[PET-OMat-S (machine-learned potential)] Pt2Y [Fd-3m]: average volume per atom = 18.9 Å³/atom; vs experiment: volume = 18.34 Å³/atom (diffraction)
[DFT-PBE] Sr2ZrTiO6 [P4/mbm, No. 127]: average volume per atom = 13.1 Å³/atom
[DFT-PBEsol] CdZnSe2 [R3m]: average volume per atom = 25.1 Å³/atom
[DFT (r2SCAN)] cubic GeTe: average volume per atom = 26.7 Å³/atom; vs experiment: volume = 27.16 Å³/atom (diffraction)
[PET-OMat-S (machine-learned potential)] Sc2ZnSnO6 [P-6m2, No. 187], P = 2 GPa: average volume per atom = 12.3 Å³/atom
[TPSS] corundum-type Mg4Ta2O9 [P-3c1]: average volume per atom = 10.9 Å³/atom; vs experiment: volume = 10.82 Å³/atom (diffraction)
[GFN1-xTB (tight binding)] SiC5 [P3m1, No. 156]: average volume per atom = 7.3 Å³/atom
[DFT-PBEsol] sinoite (Si2N2O), under biaxial strain of +3% in the (100) plane: average volume per atom = 12.5 Å³/atom; vs experiment: unstrained Si2N2O (Cmc21): volume = 11.82 Å³/atom (diffraction)
[DFT (r2SCAN)] Sc3BN4 [P3m1, No. 156]: average volume per atom = 12.6 Å³/atom
[MACE-MPA-0 (machine-learned potential)] calcite-type InBO3: average volume per atom = 10.9 Å³/atom; vs experiment: volume = 10.36 Å³/atom (296 K, diffraction)
[PET-MAD-S 1.6 (machine-learned potential)] SiTi [Fm-3m, No. 225], under biaxial strain of -1% in the (001) plane: average volume per atom = 15.9 Å³/atom
[DFT-PBE] Ru4Co3 [R3, No. 146], P = 10 GPa: average volume per atom = 12.0 Å³/atom
[PBEsol+D3(BJ)] kesterite Cu2HgSnSe4, under biaxial strain of -2% in the (001) plane: average volume per atom = 23.9 Å³/atom; vs experiment: unstrained Cu2HgSnSe4 (I-42m): volume = 24.25 Å³/atom (diffraction)
[DFT-PBEsol] BaSrHf2O6 [Fm-3m, No. 225]: average volume per atom = 14.0 Å³/atom
[DFT (r2SCAN)] Ge7Sn [Pmn21, No. 31]: average volume per atom = 24.3 Å³/atom
[PET-OMAD-S (machine-learned potential)] NaZnAs [P4/nmm, No. 129]: average volume per atom = 20.0 Å³/atom
[DFT (LDA)] GeSiP2 [P3m1, No. 156]: average volume per atom = 22.5 Å³/atom
[DFT-PBEsol] GeSi7 [R3, No. 146], under biaxial strain of -3% in the (0001) plane: average volume per atom = 17.6 Å³/atom
[DFT-PBE] Fe6AgGe4 [R-3m]: average volume per atom = 13.3 Å³/atom
[PET-OMat-S (machine-learned potential)] EuTe [Fm-3m], +1% uniaxial strain along [111]: average volume per atom = 35.3 Å³/atom; vs experiment: unstrained EuTe (Fm-3m): volume = 35.68 Å³/atom (diffraction)
[optB88-vdW] K4Li2AsP [Amm2, No. 38], under biaxial strain of +1.5% in the (001) plane: average volume per atom = 29.9 Å³/atom
[revPBE+D3] rutile GeO2, under biaxial strain of +1% in the (001) plane: average volume per atom = 10.1 Å³/atom; vs experiment: unstrained GeO2 (P42/mnm): volume = 9.26 Å³/atom (diffraction)
[PBE+D3(BJ)] In2SbBr [P-6m2, No. 187], P = 4 GPa: average volume per atom = 24.9 Å³/atom
[PET-OMAD-S (machine-learned potential)] Sn2S3Te [C2, No. 5]: average volume per atom = 30.1 Å³/atom